Computed values

formula & space group & system & experiment & theory & result \\
\hline
SnO & P4/nmm & on the lattice of PbO & - & LDA & shear modulus (Hill average) 19.27 GPa; Young's modulus (Hill average) 44.06 GPa; elastic constant C11 64.88 GPa; elastic constant C12 48.86 GPa; elastic constant C13 2.95 GPa \\
zinc-blende cadmium selenide & - & - & CdSe (F-43m): Young's modulus = 53 GPa (film, on GaSb (211)B substrate, nanoindentation); CdSe (P63mc): shear modulus = 15.3 GPa, Poisson's ratio = 0.37 & PET-OMat-S (machine-learned potential) & shear modulus (Hill average) 15.58 GPa; Young's modulus (Hill average) 41.87 GPa; elastic constant C11 56.82 GPa; elastic constant C12 38.42 GPa; elastic constant C44 22.18 GPa; Poisson's ratio (Hill average) 0.343 \\
Sc6GaN7 & C2/m & - & - & PBEsol & shear modulus (Hill average) 148.0 GPa; Young's modulus (Hill average) 360.4 GPa \\
rhombohedral LaGaSc2O6 (lanthanum gallium scandium oxide) & R3 & same cell size and shape as LaGaAl2O6 & - & MACE-MPA-0+D3(BJ) (machine-learned potential) & shear modulus (Hill average) 87.95 GPa; Young's modulus (Hill average) 240.0 GPa; elastic constant C11 455.5 GPa; elastic constant C12 275.9 GPa; elastic constant C13 221.2 GPa; elastic constant C33 350.4 GPa \\
tetragonal PbAl2HfO6 (lead aluminum hafnium oxide) & P4/mmm & - & - & MACE-MPA-0+D3(BJ) (machine-learned potential) & shear modulus (Hill average) 110.3 GPa; Young's modulus (Hill average) 274.2 GPa; elastic constant C11 299.2 GPa; elastic constant C12 140.2 GPa; elastic constant C13 108.0 GPa; elastic constant C33 290.6 GPa \\
monoclinic Al2AsP & P21/m & - & - & PET-MAD-S 1.6 (machine-learned potential) & shear modulus (Hill average) 38.70 GPa; Young's modulus (Hill average) 98.68 GPa; Poisson's ratio (Hill average) 0.275; Vickers hardness (empirical estimate) 5.844 GPa; longitudinal speed of sound in a polycrystal 6.494 km/s; transverse speed of sound in a polycrystal 3.619 km/s \\
LuTbMn4 & F-43m & - & - & SevenNet-0 (machine-learned potential) & shear modulus (Hill average) 9.63 GPa; Young's modulus (Hill average) 28.01 GPa; elastic constant C11 115.2 GPa; elastic constant C12 97.26 GPa; elastic constant C44 10.10 GPa; Poisson's ratio (Hill average) 0.455 \\
rhombohedral Ga2AsSb & R3m & same cell size and shape as In2AsSb & - & PET-MAD-S 1.6 (machine-learned potential) & shear modulus (Hill average) 26.31 GPa; Young's modulus (Hill average) 57.64 GPa; elastic constant C11 60.19 GPa; elastic constant C12 7.48 GPa; elastic constant C13 3.75 GPa; elastic constant C33 63.43 GPa \\
rhombohedral In2Sc3N5 (indium scandium nitride) & R-3m & - & - & PET-OMAD-S (machine-learned potential) & shear modulus (Hill average) 122.2 GPa; Young's modulus (Hill average) 302.1 GPa; elastic constant C11 375.7 GPa; elastic constant C12 108.7 GPa; elastic constant C13 95.77 GPa; elastic constant C33 363.5 GPa \\
cubic ZrO2 & Fm-3m & - & Young's modulus = 200 GPa (cubic, ceramic, 293 K), C11 = 410 GPa (cubic, single crystal), C12 = 110 GPa (cubic, single crystal, Y2O3-stabilised, 4-20 wt% Y2O3), C44 = 60 GPa (cubic, single crystal, Y2O3-stabilised, 4-20 wt% Y2O3); ZrO2 (monoclinic, P21/c): shear modulus = 97 GPa (polycrystal, extrapolated to zero porosity) & r²SCAN & shear modulus (Hill average) 115.7 GPa; Young's modulus (Hill average) 301.8 GPa; elastic constant C11 564.4 GPa; elastic constant C12 103.5 GPa; elastic constant C44 70.10 GPa \\
cubic aluminum antimonide & F-43m & - & shear modulus = 31.1 GPa (zincblende, isotropic polycrystal average), Young's modulus = 83 GPa (polycrystal, 298 K), C11 = 89.39 GPa (sphalerite, 300 K, ultrasonic wave propagation), C12 = 43.41 GPa (single crystal, 298 K), C44 = 40.76 GPa & PBEsol & shear modulus (Hill average) 28.74 GPa; Young's modulus (Hill average) 73.19 GPa; elastic constant C11 80.38 GPa; elastic constant C12 40.55 GPa; elastic constant C44 36.74 GPa \\
In2Al2As3Bi & Pm & - & - & PBEsol & shear modulus (Hill average) 27.83 GPa; Young's modulus (Hill average) 71.47 GPa; Poisson's ratio (Hill average) 0.284; longitudinal speed of sound in a polycrystal 4.130 km/s; transverse speed of sound in a polycrystal 2.269 km/s; elastic Debye temperature 249.3 K \\
tetragonal Th-Al compound Th3Al2 & P4/mbm & - & - & PET-MAD-S 1.6 (machine-learned potential) & shear modulus (Hill average) 21.12 GPa; Young's modulus (Hill average) 56.32 GPa; elastic constant C11 105.2 GPa; elastic constant C12 37.35 GPa; elastic constant C13 56.95 GPa; elastic constant C33 52.28 GPa \\
cubic diplatinum silicide & Fm-3m & - & - & MACE-MPA-0 (machine-learned potential) & shear modulus (Hill average) 48.40 GPa; Young's modulus (Hill average) 133.9 GPa; elastic constant C11 250.4 GPa; elastic constant C12 162.4 GPa; elastic constant C44 51.58 GPa \\
rhombohedral Co-Ag-Cu compound Co2AgCu & R3m & - & - & EAM (force field) & shear modulus (Hill average) 41.81 GPa; Young's modulus (Hill average) 113.9 GPa; elastic constant C11 206.7 GPa; elastic constant C12 106.8 GPa; elastic constant C13 93.57 GPa; elastic constant C33 242.6 GPa \\
trigonal Sc2YN3 (scandium yttrium nitride) & P-3m1 & - & - & PET-OMat-S (machine-learned potential) & shear modulus (Hill average) 135.0 GPa; Young's modulus (Hill average) 323.3 GPa; elastic constant C11 358.7 GPa; elastic constant C12 94.22 GPa; elastic constant C13 80.77 GPa; elastic constant C33 375.8 GPa \\
monoclinic IrNi3Ge2Si2 & Pm & - & - & PET-OMat-S (machine-learned potential) & shear modulus (Hill average) 63.44 GPa; Young's modulus (Hill average) 167.9 GPa; Poisson's ratio (Hill average) 0.323; longitudinal speed of sound in a polycrystal 5.275 km/s; transverse speed of sound in a polycrystal 2.697 km/s; elastic Debye temperature 377.3 K \\
cubic Ba2PbSnO6 (barium lead tin oxide) & Fm-3m & - & - & MACE-MPA-0+D3(BJ) (machine-learned potential) & shear modulus (Hill average) 70.92 GPa; Young's modulus (Hill average) 179.8 GPa; elastic constant C11 242.9 GPa; elastic constant C12 72.30 GPa; elastic constant C44 62.68 GPa; Poisson's ratio (Hill average) 0.268 \\
rock-salt sodium iodide & - & - & shear modulus = 8.4 GPa, Young's modulus = 22 GPa, C11 = 30.35 GPa (NaCl type, single crystal, 298 K, adiabatic), C12 = 8.9 GPa (NaCl type, single crystal, 298 K), C44 = 7.42 GPa (NaCl type, single crystal, 298 K, adiabatic) & PBEsol & shear modulus (Hill average) 9.34 GPa; Young's modulus (Hill average) 23.77 GPa; elastic constant C11 36.97 GPa; elastic constant C12 7.62 GPa; elastic constant C44 6.85 GPa \\
trigonal VTi2C2N & P-3m1 & - & - & PET-OMAD-S (machine-learned potential) & shear modulus (Hill average) 181.6 GPa; Young's modulus (Hill average) 446.8 GPa; elastic constant C11 503.9 GPa; elastic constant C12 151.5 GPa; elastic constant C13 173.7 GPa; elastic constant C33 482.0 GPa \\
trigonal Sc5AlN6 (scandium aluminum nitride) & P31m & - & - & PET-OMat-S (machine-learned potential) & shear modulus (Hill average) 72.42 GPa; Young's modulus (Hill average) 188.5 GPa; elastic constant C11 236.3 GPa; elastic constant C12 160.1 GPa; elastic constant C13 95.91 GPa; elastic constant C33 253.4 GPa \\
B2 CoFe & - & - & - & MACE-MPA-0 (machine-learned potential) & shear modulus (Hill average) 111.8 GPa; Young's modulus (Hill average) 285.3 GPa; elastic constant C11 312.1 GPa; elastic constant C12 162.6 GPa; elastic constant C44 146.3 GPa; Poisson's ratio (Hill average) 0.276 \\
NiPt3Si4 & I4mm & - & - & MACE-MPA-0 (machine-learned potential) & shear modulus (Hill average) 67.83 GPa; Young's modulus (Hill average) 182.3 GPa; elastic constant C11 278.0 GPa; elastic constant C12 126.6 GPa; elastic constant C13 138.2 GPa; elastic constant C33 432.9 GPa \\
tetragonal CaCu2S2 (calcium copper sulfide) & I4/mmm & - & - & PBEsol & shear modulus (Hill average) 15.97 GPa; Young's modulus (Hill average) 45.10 GPa; elastic constant C11 160.0 GPa; elastic constant C12 38.56 GPa; elastic constant C13 54.65 GPa \\